Simulation summary

compound; space group; case; experiment; theory; remark; result
Fe5SiAs; P4/mmm, tetragonal; -; -; LDA (VWN); -; calculated band-gap energy 0.00 eV
Mg2PtZn; P4/mmm, tetragonal; -; -; TM; -; mean atomic volume 15.9 Å³/atom
RhPdZnAl; P4mm, tetragonal; -; -; N12; doubtful: it relaxed to a cell whose proportions differ from the given one's by over 8%; mean atomic volume 13.6 Å³/atom
Be5NbO6; C2/m, monoclinic; -; -; MS-PBEl; -; formation energy per atom -1.78 eV/atom
Ag2HgGeTe4; I-4; -; -; hybrid DFT (HSE06); -; calculated direct band gap 0.574 eV
Cu4TiTe4; I-42m, tetragonal; -; -; r²SCAN+SOC; -; mean atomic volume 23.8 Å³/atom
Al2PSb; R3m; on the lattice of Ga2PSb; -; HISS+SOC; -; calculated band-gap energy 0.92 eV
Sc2Te; P-3m1, trigonal; -; -; DFT (r2SCAN); -; "density ρ 4.535 g cm⁻³; average nearest-neighbor distance 2.907 Å; lattice parameter along the a axis 3.814 Å; length of lattice vector c 6.322 Å; average distance from the Te site to its 6 nearest neighbors 2.907 Å"
Pt5Ag3; Cmmm, orthorhombic; -; -; DFT (PBEsol); -; θ_D^el 249.4 K
In3Ga5P2As6; R3m; +2.4% shear strain between [1-100] and [0001]; -; GW (G0W0@r²SCAN); -; calculated band-gap energy 0.77 eV
WNi6Sn; P4/mmm; -; -; DFT (PBEsol); -; minimum optical phonon frequency ω_min at the Γ point (imaginary modes negative) 108.5 cm⁻¹
SrSnP2O8; P-3; -; SrSnP2O8 (C2/c): volume = 13.23 Å³/atom (293 K, diffraction); DFT (PBEsol); -; mean atomic volume 12.7 Å³/atom
Li2LuO6Cl; R-3, rhombohedral; under 8 GPa; -; AK13; -; "⟨ε_∞⟩ 3.623; zero-frequency electronic refractive index (directional average) 1.903; signed birefringence (n_ε − n_ω) 0.062"
3R-InSe; -; under 1.5 GPa; -; rev-vdW-DF2; -; mean atomic volume 28.4 Å³/atom
Pd4PtAg4; I4/mmm, tetragonal; -2% uniaxial strain parallel to [001]; -; hybrid DFT (HSE06); -; calculated band-gap energy 0.00 eV
HfPt3B; Pm-3m, cubic; -; -; mBEEF; -; formation energy per atom -0.48 eV/atom
ZrSnSe3Te; P3m1; -; -; rVV10; -; "D(E) averaged from about 0.2 eV below to about 0.2 eV above E_F 0.289 states/eV per atom; Hill shear modulus 12.71 GPa; Young's modulus (Voigt–Reuss–Hill average) 33.58 GPa; c11 77.92 GPa; c12 28.61 GPa; c13 13.88 GPa"
CaZrZnGa; F-43m; -; -; DFT (r2SCAN); -; "D(E) averaged from about 0.2 eV below to about 0.2 eV above E_F 0.743 states/eV per atom; average band velocity magnitude at E_F 3.604 10⁵ m/s; intraband plasma frequency ω_p (isotropic average) 3.948 eV; orientation-averaged ρλ product 13.24 10⁻¹⁶ Ω m²"
CdGe2; R-3m, rhombohedral; -; -; PBEsol+D3(BJ); -; D(E) averaged from about 0.4 eV below to about 0.4 eV above E_F 0.325 states/eV per atom
Sc2InAlN4; R-3m; -; -; DFT (PBEsol); -; calculated band-gap energy 1.29 eV
TlBiS2; R-3m, rhombohedral; under 0.5 GPa; -; DFT (r2SCAN); doubtful; static dielectric constant κ 94.8
Ce3FeN; Pm-3m, cubic; -; -; DFT (r2SCAN); "not the ground state; doubtful"; formation energy per atom -0.39 eV/atom
TaWMo2As4; Pmm2, orthorhombic; -; -; PET-MAD-S 1.6 (machine-learned potential); -; minimum optical phonon frequency ω_min at the Γ point (imaginary modes negative) 87.25 cm⁻¹
Hg4SSeTe2; I-42m; -; -; Stillinger-Weber (force field); -; mean atomic volume 30.0 Å³/atom
NbAs; I41md, tetragonal; (100) in-plane biaxial strain of +2.4%, no out-of-plane cell relaxation; -; hybrid DFT (HSE06); -; "ΔE vs. the undeformed cell 24.01 meV atom⁻¹; average in-plane stress (tensile positive) 8.633 GPa"
Rb2CdZnF6; Fm-3m, cubic; -; -; DFT (r2SCAN); -; "lattice parameter along the a axis 8.525 Å; density ρ 4.961 g cm⁻³; average nearest-neighbor distance 2.251 Å"
PtTlF6; C2/m; -; -; r²SCAN+rVV10; -; "density ρ 8.061 g cm⁻³; average nearest-neighbor distance 2.021 Å; lattice parameter along the a axis 6.258 Å; unit-cell edge length b 7.245 Å; length of lattice vector c 4.788 Å; conventional unit cell angle β 103.0 °"
Al2GeS; I-42d, tetragonal; biaxial ε_∥ = -1%, (110) plane; -; DFT (LDA); without LO-TO splitting; ω_max(Γ) 401 cm⁻¹
Y5N4; R-3m; -; -; rVV10; without LO-TO splitting; ω_max(Γ) 498 cm⁻¹
ZnHfN2; P3m1, trigonal; +4.5% uniaxial strain parallel to [0001]; -; evGW0@r²SCAN; -; calculated direct band gap 3.166 eV
NOF; P212121; at 4.5 GPa; -; evGW@r²SCAN; doubtful: the cells may differ in a second way, such as a distortion that only some of them made, so their differences needn't come from the stated change; calculated band-gap energy 6.78 eV
TaCo2Al; P4/mmm, tetragonal; -; -; DFT (PBEsol); -; "c13 163.5 GPa; c33 325.0 GPa; c44 124.8 GPa; Poisson's ratio ν_H in the Hill approximation 0.302; longitudinal acoustic velocity (polycrystalline average) 5.672 km/s; polycrystalline transverse sound velocity 3.019 km/s"